Computed values

| Compound | Symmetry | Case | Method | Remark | Result | expt. |
|---|---|---|---|---|---|---|
| pyrochlore Lu2Hf2O7 | Fd-3m | - | HSE06 | - | calculated Eg 4.23 eV | - |
| AgInSTe | I212121 | - | evGW0@r2SCAN | - | calculated Eg (direct) 1.160 eV | - |
| Al2 Mn1 | P6/mmm, hexagonal | - | SevenNet-l3i5 (machine-learned potential) | not the ground state | lowest ω_opt(Γ) (< 0 if imaginary) -121.2 cm⁻¹ | - |
| K1 O4 Rb2 Tc1 | I-4, tetragonal | - | r2SCAN+D3(BJ) | without LO-TO splitting | highest optical phonon frequency at Γ 807 cm⁻¹ | - |
| Cl4 In1 K2 Rb1 | P2/m, monoclinic | - | LDA | doubtful | harmonic average of the effective mass of holes over crystal directions 3.628 m_0 | - |
| Hf2 Nb1 Se8 Sn1 | P3m1, trigonal | - | LDA | - | density of states N(E) averaged over approximately EF ± 0.4 eV 0.250 states/eV per atom | - |
| TaWV2Ge2 | P4mm | - | r²SCAN | - | volume per atom 14.8 Å³ per atom | - |
| Si | C2/m, monoclinic | at 2 GPa | HSE06 | - | calculated Eg 0.79 eV | Si (phase not stated) at ambient pressure: band gap = 1.1 eV (indirect, bulk) |
| cubic perovskite CsMgCl3 | - | - | r²SCAN | - | volume per atom 26.0 Å³ per atom | - |
| In3 Ru1 | P4_2/mnm, tetragonal | (110) in-plane biaxial strain of -1% | r²SCAN | without LO-TO splitting | highest optical phonon frequency at Γ 256 cm⁻¹ | - |
| O2 S1 | P1, triclinic | at 0.5 GPa | HSE06+D3 | - | calculated Eg (direct) 4.879 eV | - |
| Al1 In1 P2 | P-4m2, tetragonal | (100) in-plane biaxial strain of +1.5% | GW (G0W0 from HSE06) | - | calculated Eg 2.28 eV | Al0.5In0.5P (alloy, F-43m): smallest direct gap = 2.69 eV (film, 5 K) |